Simulation summary

zinc blende indium bismuthide by BLYP => density of states within about 0.4 eV of the Fermi level 0.207 states/eV per atom
orthorhombic Al9MoNb2 (Fmmm) by PBEsol => density of states within about 0.4 eV of the Fermi level 0.336 states/eV per atom, shear modulus (Hill average) 98.43 GPa, Young's modulus (Hill average) 238.5 GPa, highest zone-centre vibration of the computed cell 393.8 cm⁻¹, Poisson's ratio (Hill average) 0.212, longitudinal speed of sound in a polycrystal 7.547 km/s
tetragonal CVZr (I-42d) by optB88-vdW => density of states within about 0.4 eV of the Fermi level 0.666 states/eV per atom
orthorhombic Cr2Ir3Ru3 (Fmmm) by r2SCAN (remark: doubtful) => density of states within about 0.4 eV of the Fermi level 0.920 states/eV per atom, spin polarisation near the Fermi level 13.03 %, highest zone-centre vibration of the computed cell 228.1 cm⁻¹, largest spin moment on one atom 2.529 μB
CoSi2 (I4/mcm) by r2SCAN => density of states within about 0.4 eV of the Fermi level 0.338 states/eV per atom
HfTaO4 (I41md) by PBEsol => density of states within about 0.4 eV of the Fermi level 0.462 states/eV per atom
Pt3Ag (C2/m) by PBEsol => density of states within about 0.4 eV of the Fermi level 1.110 states/eV per atom
monoclinic Au3RhTa2 (Pm) by r2SCAN+D3(BJ)-ATM => density of states within about 0.4 eV of the Fermi level 0.630 states/eV per atom, energy of mixing from TaRh2 and TaAu2 in the Cmcm structure 29.31 meV/atom
spinel MgO4V2, under uniaxial strain of +0.8% in the [001] direction by PBEsol+SOC (remark: not the ground state) => density of states within about 0.4 eV of the Fermi level 0.648 states/eV per atom, largest spin moment on one atom 1.744 μB, largest orbital moment on one atom, in size 0.039 μB; vs expt.: MgO4V2 (Fd-3m): ordered moment 0.47 μB (for V, the component along c, at a low temperature, by neutron diffraction, on a single crystal)
trigonal C3Mo2Si3W4 (P3m1) by r2SCAN => density of states within about 0.4 eV of the Fermi level 0.399 states/eV per atom
W3SnS7Se (P3m1) by BEEF-vdW => density of states within about 0.4 eV of the Fermi level 0.071 states/eV per atom
tetragonal Ca4Cd4Ge3Si (I4mm) by r2SCAN+SOC (remark: doubtful) => density of states within about 0.4 eV of the Fermi level 0.178 states/eV per atom
orthorhombic H3MoW2 (Cmcm) by LDA => density of states within about 0.4 eV of the Fermi level 0.410 states/eV per atom
orthorhombic AgGaPt2 (Fmmm) by PBEsol => density of states within about 0.4 eV of the Fermi level 0.267 states/eV per atom, highest zone-centre vibration of the computed cell 211.7 cm⁻¹
Sc6Tl2InS3 (C2/m) by LDA => density of states within about 0.4 eV of the Fermi level 0.530 states/eV per atom
trigonal S7Sn3TeV (P3m1) by optB86b-vdW => density of states within about 0.4 eV of the Fermi level 0.267 states/eV per atom, spin polarisation near the Fermi level 62.52 %, largest spin moment on one atom 1.364 μB
Pd4TeSe7 (P3m1) by r2SCAN => density of states within about 0.4 eV of the Fermi level 0.387 states/eV per atom, highest zone-centre vibration of the computed cell 223.5 cm⁻¹, energy of mixing from PdTe2 and PdSe2 in the P-3m1 structure 3.512 meV/atom
Pt3Al (R-3m) by HSE06 => density of states within about 0.4 eV of the Fermi level 0.476 states/eV per atom
monoclinic Al4Cu3PdZr4 (P2/m) by optB88-vdW (remark: doubtful: a missing or small moment may come from starting with too little spin, or none) => density of states within about 0.4 eV of the Fermi level 0.975 states/eV per atom, largest spin moment on one atom 0.000 μB
SrY2Al9 (R-3m) by TM => density of states within about 0.4 eV of the Fermi level 0.458 states/eV per atom
rhombohedral AlIn6N6Sb (R3m) by PBEsol => density of states within about 0.4 eV of the Fermi level 0.142 states/eV per atom
tetragonal Ge4Hf3Sb4Zr (I4mm) by r2SCAN => density of states within about 0.4 eV of the Fermi level 0.323 states/eV per atom
monoclinic BaMgN4 (C2) by MS-PBEl => density of states within about 0.4 eV of the Fermi level 0.533 states/eV per atom
tetragonal Hg3Mg3S4Se2 (P4mm) by BEEF-vdW => density of states within about 0.4 eV of the Fermi level 0.274 states/eV per atom